Computed values

marcasite-type RuAs2 [Pnnm] | an optimally tuned hybrid with spin-orbit coupling | calculated bandgap energy: 0.71 eV; vs experimental value: band gap = 0.8 eV (powder, 300 K, optical reflectance)